Computed values

In experiments on CO2 (alpha-CO2 (cubic), Pa-3), the highest zone-centre phonon is 2344 cm⁻¹ (film, 65 K, infrared transmission spectroscopy). LDA gives carbon dioxide (P4$_{2}$/mnm, #136) (at p = 3 GPa) (remark: without LO-TO splitting) a top optical phonon of 2398 cm-1. PBEsol gives Ti$_{2}$TaNbNi$_{2}$Ge$_{10}$ (I4/mmm, #139) (remark: without LO-TO splitting) a top optical phonon of 301 cm-1. PET-OMat-S (machine-learned potential) predicts that Cr$_{2}$Zn$_{2}$CoNi (Amm2, #38) (remark: without LO-TO splitting) has a top optical phonon of 312 cm-1. PET-OMat-S (machine-learned potential) predicts that La3YAu4Sn4 (C2/m) (remark: without LO-TO splitting) has a top optical phonon of 165 cm-1. MACE-MPA-0 (machine-learned potential) predicts that Mg$_{4}$CdHgS$_{6}$ (P2/m, #10) (remark: without LO-TO splitting) has a top optical phonon of 356 cm-1. HSE06 predicts that Sc$_{2}$FeAlC (P4/mmm, #123) (remark: without LO-TO splitting) has a top optical phonon of 763 cm-1. PET-OMat-S (machine-learned potential) predicts that PdCo4 (I4/m) (remark: without LO-TO splitting) has a top optical phonon of 239 cm-1. PET-MAD-S 1.6 (machine-learned potential) gives ZnAl$_{2}$SnN$_{4}$ (I$\bar{4}$2m, #121) (remark: without LO-TO splitting) a top optical phonon of 694 cm-1.